First-principles data

## Nb4InC2P in P-6m2
optB88-vdW results
volume per atom: 15 Å³/atom

## tetragonal Tl2ZrBr5I in I4mm, on the lattice of Cs2ZrBr5I
HSE results
calculated VBM–CBM gap: 3.2 eV

## ε-InSe in P-6m2, +1.6% uniaxial strain along [0001]
r²SCAN+D3(BJ) results
calculated VBM–CBM gap: 0.9 eV
experiment: unstrained InSe (P-6m2): band gap = 1.31 eV (4 K, near-band-edge photoluminescence peak)

## tetragonal LiYS2 in I41/amd, -1.6% biaxial strain in the (001) plane
HSE results
calculated VBM–CBM gap: 3.0 eV

## trigonal Ca2PbSe3 in P-3m1
GGA-PBEsol results
K_0: 52 GPa

## tetragonal IrRhCu2 in P4mm
r²SCAN results
phonon-limited basal-plane resistivity at room temperature: 15.10 μΩ cm
phonon resistivity ρ_ph parallel to c at room temperature: 16.35 μΩ cm
total EPC strength λ: 0.288
electronic MFP λ_e (T = 300 K): 7.263 nm

## monoclinic Sn2NbTe6 in C2/m
PET-MAD-S 1.6 (machine-learned potential) results
remark: doubtful: it includes the strain energy of another functional's geometry
formation energy per atom: -0.2 eV/atom

## trigonal Sn3C3Si2 in P3m1
r²SCAN results
remark: without LO-TO splitting
highest Γ-point phonon frequency: 635 cm⁻¹

## orthorhombic ordered Sn0.25Si0.75 in Pmm2
GFN1-xTB (tight binding) results
volume per atom: 24 Å³/atom

## orthorhombic LaCd in Cmcm
HSE results
D(E) averaged from about 0.2 eV below to about 0.2 eV above E_F: 0.839 states/eV per atom
average v_F: 3.564 10⁵ m/s

## hexagonal BaSnTeO6 in P-6c2
SevenNet-l3i5 (machine-learned potential) results
softest optical mode frequency at q = 0 (negative if unstable): 46.97 cm⁻¹

## orthorhombic CaPtPb2O6 in Cmmm, at 5 GPa
r²SCAN results
volume per atom: 14 Å³/atom